With DFT (PBEsol), we obtain for IrCo$_{2}$ (I4/mcm) a degree of spin polarisation around E$_{F}$ of -36.52 % and a largest local magnetic moment (spin contribution) of 1.605 μ_B.

With DFT (PBEsol), we obtain for ordered Zr$_{0.5}$Hf$_{0.5}$O$_{2}$ (C2) an average distance from the Hf site to its 4 nearest neighbors of 1.937 Å.

Calculations on WMo3Se2Te6 (P-6m2) with rev-vdW-DF2 yield an a-axis lattice constant of 3.476 Å, a c lattice constant of 27.63 Å, a density ρ of 8.012 g/cm^3, a nearest-neighbor distance averaged over all atoms of 2.674 Å, a minimum distance from Se to its nearest neighbors of 2.571 Å and a first-shell Se bond distance (max.) of 2.571 Å.

Calculations on a nanosheet of ordered Bi$_{2}$Se$_{1.5}$Te$_{1.5}$ with DFT (PBE) yield a valence band maximum below the vacuum level of 5.65 eV.

As measured, PbTiO3 (P4mm) has a volume of 12.62 Å³/atom (298 K, diffraction). Calculations on PbTiO3 (Amm2) with SevenNet-l3i5+D3(BJ) (machine-learned potential) yield a volume of 12.6 Å³ per atom.

In the lab, AlSb (cubic, F-43m) shows an electronic permittivity of 10.24. With DFT-LDA, we obtain for wurtzite AlSb (P63mc) (remark: doubtful) a relative permittivity ε$_{r}$ (electronic contribution, averaged over directions) of 11.54.

With GFN1-xTB (tight binding), we obtain for a nanosheet of ordered W$_{0.5}$Mo$_{0.5}$S$_{2}$ (+1% biaxial strain in its plane) an E(ε) − E(0) of 2.289 meV per atom and a mean in-plane 2D stress (positive = tensile) of 1.182 N/m.

With PBE+U, we obtain for NaLi3Mn2F12 (P-3) an enthalpy of formation of -2.88 eV/atom.

Calculations on Al2AsSb (P3m1) with MS2 yield a directionally averaged hole effective mass (harmonic mean) of 0.281 mₑ.

In experiments on Cu (Fm-3m), the longitudinal speed of sound is 4.76 km/s (293 K, ultrasonic), the transverse speed of sound is 2.33 km/s (polycrystal) and the Debye temperature is 340 K (approximate). With CHGNet 0.3.0 (machine-learned potential), we obtain for Cu a longitudinal sound velocity v$_{l}$ (polycrystalline) of 4.881 km/s, a S-wave velocity of the polycrystalline material of 1.868 km/s and an elastic Debye temperature θ$_{D}$ of 276.8 K.

Calculations on TaNiSi (F$\bar{4}$3m) with optB88-vdW yield an average DOS within approximately ±0.2 eV of the Fermi level of 0.749 states/eV per atom, an average Fermi velocity of 3.710 10⁵ m/s, a polycrystalline shear modulus in the Voigt-Reuss-Hill approximation of 67.54 GPa, an isotropic Young's modulus in the Voigt–Reuss–Hill (VRH) scheme of 180.7 GPa, a C$_{11}$ of 270.2 GPa and a C$_{12}$ of 143.1 GPa.

Calculations on LiY$_{3}$Pd$_{2}$Zn$_{2}$ (R$\bar{3}$m) with DFT (PBE) yield an enthalpy of formation of -0.33 eV/atom.

In experiments on Er (P63/mmc), the volume is 30.50 Å³/atom (43 K, diffraction). With LAK, we obtain for face-centered cubic Er (remark: doubtful) a volume of 33.9 Å³ per atom.

Calculations on V$_{6}$RhCo$_{6}$Ga$_{16}$ (Fm$\bar{3}$m) with DFT (PBE) yield an a-axis lattice constant of 11.73 Å.

With DFT (PBE), we obtain for NiCu$_{2}$ (Fm$\bar{3}$m) an enthalpy of formation of 0.43 eV/atom.

With MACE-MPA-0 (machine-learned potential), we obtain for ScTiCu$_{2}$ (P4/mmm) (-3.6% biaxial strain in the (001) plane) an E(ε) − E(0) of 14.71 meV per atom and a half-trace of the in-plane stress tensor (compression negative) of -3.646 GPa.

With DFT (PBE), we obtain for Pb$_{2}$FeNbO$_{6}$ (P4/mmm) (-1.2% biaxial strain in the (001) plane) (remark: not the ground state) an out-of-plane strain normal to (001) of 1.322 %.

With DFT (PBEsol), we obtain for ordered NiGe$_{0.25}$Si$_{0.75}$ (Pm) an average DOS within approximately ±0.2 eV of the Fermi level of 0.262 states/eV per atom.

When AlAs (sphalerite, F-43m) is measured, the Debye temperature is 417 K. With GFN1-xTB (tight binding), we obtain for AlAs (Pa-3) a S-wave velocity of the polycrystalline material of 2.842 km/s and an elastic Debye temperature θ$_{D}$ of 350.8 K.

Experiment gives GaP (zincblende, F-43m) a bulk modulus of 88.7 GPa. Calculations on hexagonal GaP with DFT-LDA yield a bulk modulus of 90 GPa.

Calculations on BaZrTe$_{6}$ (Amm2) (+1.5% biaxial strain in the (001) plane) with DFT (r2SCAN) yield a computed bandgap of 0.00 eV.

Calculations on MnFePt$_{6}$ (P4/mmm) with DFT (PBE) yield a volume of 15.0 Å³ per atom.

Calculations on ordered NbAs$_{0.5}$P$_{0.5}$ (Imm2) (-2.25% biaxial strain in the (001) plane, other dimensions held) with DFT-LDA yield a nearest-neighbor distance averaged over all atoms of 2.487 Å, a minimum distance from P to its nearest neighbors of 2.468 Å and a first-shell P bond distance (max.) of 2.486 Å.

With DFT (PBEsol), we obtain for polar orthorhombic HfO$_{2}$ (Pca2$_{1}$) (+4.5% shear strain between [100] and [010]) a nearest-neighbor distance averaged over all atoms of 2.055 Å, a minimum distance from O to its nearest neighbors of 2.017 Å and a first-shell O bond distance (max.) of 2.262 Å.